Calculated properties

formula	symmetry	system	theory	remark	result	experiment
Ba2SrAg3In9	No. 42	-	DFT (r2SCAN)	-	mass density 6.862 g/cc; mean nearest-neighbor separation 2.954 Å; lattice parameter a 6.740 Å; lattice constant b 20.16 Å; c-axis lattice parameter 12.25 Å; Ag-site bond length averaged over the 5 nearest neighbours 2.820 Å	-
Li2GeBr4	No. 139	-	DFT-PBEsol	-	mass density 3.364 g/cc; mean nearest-neighbor separation 2.528 Å; lattice parameter a 5.383 Å; c-axis lattice parameter 13.84 Å; Li-site bond length averaged over the 9 nearest neighbours 3.419 Å	-
Ag2CuSiS2Se2	No. 5	-	DFT (r2SCAN)	-	mass density 5.091 g/cc; mean nearest-neighbor separation 2.285 Å; lattice parameter a 13.08 Å; lattice constant b 5.376 Å; c-axis lattice parameter 5.389 Å; angle β between the conventional lattice vectors a and c 114.3 degrees	-
Ag8Ge	No. 139	-	DFT (r2SCAN)	-	mass density 9.971 g/cc; mean nearest-neighbor separation 2.901 Å; lattice parameter a 8.716 Å; c-axis lattice parameter 4.102 Å; Ge-site bond length averaged over the 12 nearest neighbours 2.902 Å	-
Mn2B2Al MAB phase	Cmmm	-	DFT-PBEsol	-	mass density 5.959 g/cc; mean nearest-neighbor separation 1.991 Å; lattice parameter a 2.871 Å; lattice constant b 10.99 Å; c-axis lattice parameter 2.798 Å; Al-site bond length averaged over the 2 nearest neighbours 2.260 Å	a = 2.92, b = 11.061, c = 2.896 Å (powder XRD, on the paper's own axes)
hafnium diselenide	No. 62	-	hybrid DFT (HSE06)	-	mass density 9.116 g/cc; mean nearest-neighbor separation 2.753 Å; lattice parameter a 7.118 Å; lattice constant b 3.994 Å; c-axis lattice parameter 8.622 Å; average distance from the Se site to the atoms in its nearest-neighbour shell 2.770 Å	HfSe2 (P-3m1): density 7.46 g/cm³
BaIrGa2	No. 194	-	DFT (r2SCAN)	-	mass density 8.216 g/cc; mean nearest-neighbor separation 2.772 Å; lattice parameter a 4.299 Å; c-axis lattice parameter 11.84 Å; minimum distance from Ir to any other atom 2.549 Å	-
C6H3I3	No. 15	-	HSE06+D3	-	mass density 3.119 g/cc; mean nearest-neighbor separation 1.410 Å; lattice parameter a 10.40 Å; lattice constant b 12.60 Å; c-axis lattice parameter 7.408 Å; angle β between the conventional lattice vectors a and c 89.14 degrees	-
MnFe3N4	No. 215	-	DFT (r2SCAN)	-	mass density 5.994 g/cc; mean nearest-neighbor separation 1.834 Å; lattice parameter a 4.257 Å; Mn-site bond length averaged over the 4 nearest neighbours 1.904 Å	-
ZrScTi2Ni8Ga4	No. 139	-	DFT (r2SCAN)	-	mass density 7.784 g/cc; mean nearest-neighbor separation 2.540 Å; lattice parameter a 5.906 Å; c-axis lattice parameter 11.99 Å; average distance from the Ga site to the atoms in its nearest-neighbour shell 2.680 Å	-
Zr2Pt2Se5Te3	P3m1	-	rev-vdW-DF2	-	mass density 7.532 g/cc; mean nearest-neighbor separation 2.673 Å; lattice parameter a 3.866 Å; c-axis lattice parameter 23.00 Å; Zr-site bond length averaged over the 6 nearest neighbours 2.764 Å	-
Pd5Mn2Sb	No. 139	-	DFT-PBEsol	not the ground state	mass density 10.52 g/cc; mean nearest-neighbor separation 2.695 Å; lattice parameter a 4.018 Å; c-axis lattice parameter 14.93 Å; Mn-site bond length averaged over the 12 nearest neighbours 2.715 Å	-
Hf3Ru	Pm-3n	-	DFT (r2SCAN)	-	mass density 13.82 g/cc; mean nearest-neighbor separation 2.753 Å; lattice parameter a 5.348 Å; Hf-site bond length averaged over the 14 nearest neighbours 3.107 Å	-
V5ReRu4	P4/mmm	-	DFT (r2SCAN)	-	mass density 10.46 g/cc; mean nearest-neighbor separation 2.579 Å; lattice parameter a 2.995 Å; c-axis lattice parameter 14.96 Å; Re-site bond length averaged over the 8 nearest neighbours 2.582 Å	-
InSe3	No. 63	-	r2SCAN+D3(BJ)	-	mass density 6.195 g/cc; mean nearest-neighbor separation 2.731 Å; lattice parameter a 3.838 Å; lattice constant b 26.71 Å; c-axis lattice parameter 3.678 Å; In-site bond length averaged over the 9 nearest neighbours 3.100 Å	-
CaCu2Te2	No. 164	-	hybrid DFT (HSE06)	-	mass density 5.780 g/cc; mean nearest-neighbor separation 2.764 Å; lattice parameter a 4.391 Å; c-axis lattice parameter 7.268 Å; Te-site bond length averaged over the 4 nearest neighbours 2.669 Å	-
Al4TaC5	I4/m	-	DFT (r2SCAN)	-	mass density 5.797 g/cc; mean nearest-neighbor separation 2.126 Å; lattice parameter a 6.786 Å; c-axis lattice parameter 4.340 Å; Al-site bond length averaged over the 6 nearest neighbours 2.152 Å	-
TiVS2	P-3m1	-	DFT (r2SCAN)	-	mass density 4.806 g/cc; mean nearest-neighbor separation 2.415 Å	-
Co6Ag2FeNi	Amm2	-	DFT-PBEsol	-	mass density 9.472 g/cc; mean nearest-neighbor separation 2.454 Å; lattice parameter a 3.991 Å; lattice constant b 2.570 Å; c-axis lattice parameter 23.38 Å; Ag-site bond length averaged over the 12 nearest neighbours 2.798 Å	-
ScAlSi2	No. 164	-	DFT-PBEsol	-	mass density 3.052 g/cc; mean nearest-neighbor separation 2.517 Å; lattice parameter a 4.063 Å; c-axis lattice parameter 9.750 Å; Sc-site bond length averaged over the 9 nearest neighbours 2.862 Å	-
Sn2TiS2Se4	No. 156	-	r2SCAN+D3(BJ)	-	mass density 5.158 g/cc; mean nearest-neighbor separation 2.610 Å; lattice parameter a 3.685 Å; c-axis lattice parameter 18.21 Å; Sn-site bond length averaged over the 6 nearest neighbours 2.625 Å	-
Cr2VNb2N5	P1	Cm order	DFT (r2SCAN)	-	mass density 6.983 g/cc; mean nearest-neighbor separation 2.079 Å	-
AuZnInSe3	No. 8	ordering with P1 symmetry, 57% of pairs unlike	DFT-PBEsol	-	mass density 6.715 g/cc; mean nearest-neighbor separation 2.472 Å; lattice parameter a 7.204 Å; lattice constant b 12.39 Å; c-axis lattice parameter 7.290 Å; angle β between the conventional lattice vectors a and c 111.0 degrees	-
MnCd2Bi3S6	C2/m	-	DFT-PBEsol	not the ground state	mass density 6.446 g/cc; mean nearest-neighbor separation 2.466 Å; lattice parameter a 6.286 Å; lattice constant b 11.07 Å; c-axis lattice parameter 8.456 Å; angle β between the conventional lattice vectors a and c 105.8 degrees	-
ZrPt2SSe5	P3m1	-	rev-vdW-DF2	-	mass density 7.627 g/cc; mean nearest-neighbor separation 2.558 Å; lattice parameter a 3.742 Å; c-axis lattice parameter 16.31 Å; Zr-site bond length averaged over the 6 nearest neighbours 2.644 Å	-
YSi3	No. 221	-	DFT-PBEsol	-	mass density 4.200 g/cc; mean nearest-neighbor separation 2.893 Å; lattice parameter a 4.091 Å; Y-site bond length averaged over the 12 nearest neighbours 2.893 Å	-
C11H24Cl6Al2Te2	P-1	-	HSE06+D3	-	mass density 1.872 g/cc; mean nearest-neighbor separation 1.340 Å; lattice parameter a 6.574 Å; lattice constant b 12.79 Å; c-axis lattice parameter 14.43 Å; Al-site bond length averaged over the 3 nearest neighbours 2.124 Å	-
In7Bi3As2Sb2	No. 160	-	DFT (r2SCAN)	-	mass density 6.251 g/cc; mean nearest-neighbor separation 2.780 Å; lattice parameter a 4.607 Å; c-axis lattice parameter 79.08 Å; In-site bond length averaged over the 4 nearest neighbours 2.825 Å	-
NiAg3	No. 194	-	DFT (r2SCAN)	-	mass density 10.20 g/cc; mean nearest-neighbor separation 2.757 Å; lattice parameter a 5.611 Å; c-axis lattice parameter 4.564 Å; Ni-site bond length averaged over the 12 nearest neighbours 2.793 Å	-
CaSnF6	No. 225	-	DFT (r2SCAN)	-	mass density 3.008 g/cc; mean nearest-neighbor separation 2.009 Å; lattice parameter a 8.445 Å; Sn-site bond length averaged over the 6 nearest neighbours 1.974 Å	-
tetragonal rutile vanadium dioxide	-	-	DFT-PBEsol	-	mass density 4.762 g/cc; mean nearest-neighbor separation 1.907 Å; lattice parameter a 4.540 Å; c-axis lattice parameter 2.807 Å; V-site bond length averaged over the 6 nearest neighbours 1.911 Å	density 4.65 g/cm³ (tetragonal, theoretical density), a = 4.53, c = 2.869 Å (VO2 (R), rutile, polycrystal)
CaCoPd2Ga4	R-3m	-	DFT-PBEsol	-	mass density 7.411 g/cc; mean nearest-neighbor separation 2.590 Å; lattice parameter a 4.165 Å; c-axis lattice parameter 26.44 Å; Pd-site bond length averaged over the 10 nearest neighbours 2.692 Å	-